According to r2SCAN+rVV10, BBeBrO2 in P21 has a compression modulus of 30 GPa.
According to LDA, KLaCu2Sb2 in Pnnm has a total magnetic moment per atom of 0.00 μB per atom.
At the r2SCAN+D4 level, F2OPt in C2/m (remark: the magnetic order is undecided) shows a maximum local magnetic moment of 0.25 μB, a μ0M of 0.00 T, a magnitude of the spin polarization at the Fermi level of 0.0 % and a ferromagnetic stabilization energy relative to the lowest competing magnetic order of -2 meV per magnetic atom.
According to r2SCAN+U, TiF2 in Fm-3m (remark: the magnetic order is undecided) has a maximum local magnetic moment of 1.49 μB, a μ0M of 0.68 T and a ferromagnetic stabilization energy relative to the lowest competing magnetic order of 0.0 meV per magnetic atom.
At the GGA-PBE level, CsMo2O8V in P-3m1 shows a total magnetic moment per atom of 0.17 μB per atom.
At the GGA-PBE level, 2H delafossite silver aluminum oxide shows a ΔEf of -1.94 eV/atom.
At the r²SCAN level, B8Be3Co7 in P6/mmm shows a ΔEf of -0.22 eV/atom.
At the rev-vdW-DF2 level, magnesium chloride fluoride (MgClF) in P4/nmm shows a ΔEf of -2.70 eV/atom.
Measurements on CaHfO3 (Pnma) find a formation enthalpy of -433 kcal/mol (298 K). According to r2SCANh, calcium hafnate (CaHfO3) in R-3 has a ΔEf of -3.64 eV/atom.
According to r2SCAN+rVV10, Ca2LaNaS4 in Cmmm has a ΔEf of -2.29 eV/atom.
According to GGA-PBE, ILu3O4 in Cmcm has a cell volume per atom of 15.9 Å^3/atom.
At the GGA-PBE level, BiCs3O4 in P-421c shows a density ρ of 4.98 g/cm³, an E_hull (compound itself excluded from the hull) of 16 meV/atom and a crystal binding energy relative to isolated atoms of 3.37 eV/atom.
According to r2SCAN+rVV10, lithium holmium tetrafluoride (LiHoF4) in P4/nbm has a modulus of rigidity (G) of 27 GPa and an E of 73 GPa.
At the r2SCAN+rVV10 level, GeI2Sb in R-3m shows a density ρ of 5.32 g/cm³, an E_hull (compound itself excluded from the hull) of 31 meV/atom and a crystal binding energy relative to isolated atoms of 2.66 eV/atom.
At the HSE level, BaSrSn4As4 in P-3m1 shows a ΔEf of -0.55 eV/atom.
At the r²SCAN level, calcium carbonate (CaCO3) in P3221 shows an E_hull (compound itself excluded from the hull) of 12 meV/atom.
According to GGA-PBE, tetragonal perovskite lead titanium oxide has a computed energy band gap of 1.97 eV.
At the r²SCAN level, ordered In1.5Al0.5F3 in Immm shows a density ρ of 4.53 g/cm³, an E_hull (compound itself excluded from the hull) of 83 meV/atom and a crystal binding energy relative to isolated atoms of 4.19 eV/atom.
At the rev-vdW-DF2 level, TlZnCl4 in P-3 shows a ΔEf of -1.08 eV/atom.
At the r2SCAN+rVV10 level, AlAuTe2 in I-42d shows an εd of occupied Au states of -3.83 eV.
At the r²SCAN level, ordered Rb0.5K0.5Te in P-6m2 shows a total magnetic moment per atom of 0.00 μB per atom.
According to PBE+U, monoclinic double perovskite Lu2MnNiO6 has a cell volume per atom of 10.9 Å^3/atom.
In experiments on Au3CsS2 (P-3m1), the volume is 28.11 Å³/atom (diffraction). At the r2SCAN+rVV10 level, Au3CsS2 in P-3m1 shows a cell volume per atom of 27.8 Å^3/atom.
According to r²SCAN, AcCuNb2O7 in I-4m2 has a total magnetic moment per atom of 0.00 μB per atom.
At the r²SCAN level, MgN4Nb2 in P41212 shows a cell volume per atom of 12.3 Å^3/atom.
As measured, AgF (Fm-3m) has a volume of 14.89 Å³/atom (diffraction). At the r²SCAN level, AgF in P63/mmc shows a cell volume per atom of 14.2 Å^3/atom.
According to r²SCAN, Nb2VO4 in P-3m1 has a ΔEf of -2.27 eV/atom.
At the HSE level, AlISe in Pmn21 shows a computed energy band gap of 2.57 eV.
At the HSE level, strontium selenogallate (SrGa2Se4) in Cc shows a computed minimum vertical gap between the valence and conduction bands of 3.07 eV.
As measured, CaNiH3 (Pm-3m) has a volume of 8.96 Å³/atom (diffraction). At the r²SCAN level, CaNiH3 in Pm-3m shows a cell volume per atom of 8.6 Å^3/atom.
According to GGA-PBE, BaLu3O4N in Cmc21 has a ΔEf of -2.88 eV/atom.
In experiments on LiF (rock-salt, Fm-3m), the band gap is 14.0 eV (approximate). At the HSE level, LiF in P63/mmc shows a computed energy band gap of 10.13 eV.